NaLi₃O₄ (P-1, triclinic), P-1-type order, 44% pairs of dissimilar atoms by DFT (PBEsol) → lattice parameter along the a axis 4.367 Å, b-axis length 6.121 Å, c 6.884 Å
Ge3Sn2SeTe4 (Imm2), +1% biaxial strain in the (001) plane by HSE06 hybrid DFT → lattice parameter along the a axis 4.256 Å, b-axis length 6.166 Å, c 22.15 Å, crystal density 5.970 g/cc, mean nearest-neighbour distance 2.839 Å, shortest bond length from Te to its first coordination sphere 2.792 Å
Cu₆SiGe (Pmm2, orthorhombic), -1% [100] uniaxial strain by r2SCAN meta-GGA → lattice parameter along the a axis 4.085 Å, b-axis length 5.225 Å, c 4.495 Å, crystal density 8.344 g/cc, mean nearest-neighbour distance 2.522 Å, shortest bond length from Si to its first coordination sphere 2.505 Å
CdGaSbS (R3m, rhombohedral), (11-20) plane strained biaxially by +1.5% by r2SCAN meta-GGA → lattice parameter along the a axis 4.299 Å, c 21.07 Å, crystal density 5.027 g/cc, mean nearest-neighbour distance 2.491 Å, shortest bond length from Sb to its first coordination sphere 2.625 Å, first-shell Sb bond distance (max.) 2.818 Å
Y2Ni3ZnGe4 (P-4m2), at 4 GPa by r2SCAN meta-GGA → lattice parameter along the a axis 4.015 Å, c 9.764 Å, crystal density 7.489 g/cc, mean nearest-neighbour distance 2.482 Å, shortest bond length from Ge to its first coordination sphere 2.294 Å, first-shell Ge bond distance (max.) 2.448 Å
LaSO (Cmce, orthorhombic), (010) plane strained biaxially by -1.2% by r2SCAN meta-GGA → lattice parameter along the a axis 13.10 Å, b-axis length 5.997 Å, c 5.868 Å, crystal density 5.389 g/cc, mean nearest-neighbour distance 2.281 Å, shortest bond length from S to its first coordination sphere 2.088 Å [experiment: LaSO (Cmce): a = 13.215, b = 5.943, c = 5.938 Å (diffraction, on the paper's own axes)]
BaYAgSe₃ (Cmcm, orthorhombic), (001) plane strained biaxially by -1% by r2SCAN meta-GGA → lattice parameter along the a axis 4.231 Å, b-axis length 14.07 Å, c 10.81 Å, crystal density 5.893 g/cc, mean nearest-neighbour distance 2.765 Å, shortest bond length from Ag to its first coordination sphere 2.610 Å [experiment: BaYAgSe3 (Cmcm): a = 4.239, b = 14.03, c = 10.636 Å (diffraction, on the paper's own axes)]
NbWS₃Se (P3m1, trigonal) by r2SCAN+D3(BJ) → lattice parameter along the a axis 3.282 Å, c 24.82 Å, crystal density 6.479 g/cc, mean nearest-neighbour distance 2.458 Å
Ca₂Ti₂As₂OCl₂ (I4/mmm, tetragonal), (001) plane strained biaxially by -1.5% by DFT (PBEsol) → lattice parameter along the a axis 4.065 Å, c 19.83 Å, crystal density 4.182 g/cc, mean nearest-neighbour distance 2.475 Å, shortest bond length from As to its first coordination sphere 2.701 Å, first-shell As bond distance (max.) 2.701 Å
UAs₂ (Pnma, orthorhombic), (100) plane strained biaxially by +2.4% by DFT (PBEsol) → lattice parameter along the a axis 6.795 Å, b-axis length 3.913 Å, c 9.469 Å, crystal density 10.23 g/cc, mean nearest-neighbour distance 2.787 Å, shortest bond length from As to its first coordination sphere 2.626 Å
AgCuS (Cmcm), -1% biaxial strain in the (001) plane by r2SCAN meta-GGA → lattice parameter along the a axis 3.896 Å, b-axis length 6.698 Å, c 8.350 Å, crystal density 6.202 g/cc, mean nearest-neighbour distance 2.304 Å, shortest bond length from S to its first coordination sphere 2.235 Å [experiment: AgCuS (Cmcm): a = 4.06, b = 6.66, c = 7.99 Å (diffraction, on the paper's own axes); unstrained AgCuS (stromeyerite, Cmcm): density 6.194 g/cm³ (X-ray density)]
HfZrTi₂S₄Se₄ (C2/m, monoclinic) by r2SCAN+D3(BJ) → lattice parameter along the a axis 11.94 Å, b-axis length 7.183 Å, c 8.573 Å, crystal density 5.036 g/cc, mean nearest-neighbour distance 2.504 Å, interaxial angle β in the conventional cell 133.4 °
Pt2S2SeTe (P1), Cm order with 54% unlike pairs by rev-vdW-DF2 → lattice parameter along the a axis 3.765 Å, b-axis length 6.295 Å, c 6.217 Å, crystal density 8.960 g/cc, mean nearest-neighbour distance 2.482 Å
ZrPt2S6 (C2/m), -1% uniaxial strain along [010] by HSE06+D3 → lattice parameter along the a axis 13.40 Å, b-axis length 3.530 Å, c 8.016 Å, crystal density 6.143 g/cc, mean nearest-neighbour distance 2.396 Å, shortest bond length from S to its first coordination sphere 2.345 Å
CsUF6 (R-3) by DFT (PBEsol) → lattice parameter along the a axis 8.104 Å, c 8.386 Å, crystal density 5.065 g/cc, mean nearest-neighbour distance 2.203 Å [experiment: a = 8.02, c = 8.435 Å (diffraction)]
Ta4VMn5 (P4/mmm), -1% biaxial strain in the (001) plane by r2SCAN meta-GGA → lattice parameter along the a axis 2.982 Å, c 15.12 Å, crystal density 12.96 g/cc, mean nearest-neighbour distance 2.586 Å, shortest bond length from Ta to its first coordination sphere 2.610 Å, first-shell Ta bond distance (max.) 3.077 Å